Simulation summary

[PBEsol] Mg4GeSe5 (I4/m, No. 87), +0.5% (001) biaxial strain: lowest optical phonon frequency at Γ (imaginary shown as negative) = 75.08 cm-1, mean high-frequency relative permittivity = 11.12, directionally averaged long-wavelength refractive index = 3.334
[MGGAC] Zn6S3SeTe2 (P3m1): CBM effective mass = 0.21 m_e
[r2SCAN] Y2Sc3In2N7 (R3m, No. 160): unit cell dimension a = 3.313 Å, c = 55.89 Å, ρ = 6.005 g/cc, nearest-neighbor distance averaged over all atoms = 2.314 Å
[r²SCAN+D3(BJ)-ATM] YAgSe2 (P-421m, No. 113): CBM effective mass = 0.41 m_e
[N12] ordered HgS0.5Se0.5 (I-42d, No. 122): atomic volume = 28 Å3/atom
[HSE06] La2Zr2O5Se2 (I4/mmm, No. 139), under 6 GPa pressure: calculated E_gap = 2.6 eV
[PET-OMat-S (machine-learned potential)] MgCuSe2 (Cm, No. 8): bulk modulus = 53 GPa
[r2SCAN] Sr2CuInO3Te (P4/nmm, No. 129): calculated E_gap = 0.5 eV
[rSCAN] HgLaScCd (F-43m, No. 216): density of states within about 0.2 eV of the Fermi energy = 1.221 states/eV per atom, mean Fermi velocity ⟨v_F⟩ = 2.524 10⁵ m/s
[PBEsol] LaAlGe2 (P-3m1, No. 164): bulk modulus = 73 GPa
[PBEsol] monoclinic HfO2, under 2 GPa pressure (remark: without LO-TO splitting): ω_max(Γ) = 761 cm-1; vs lab value: HfO2 (P21/c) at ambient pressure: highest zone-centre phonon 773 cm⁻¹ (Raman scattering)
[mBEEF] ordered PbSi0.5Ge1.5 (Cm, No. 8): calculated E_gap = 0.0 eV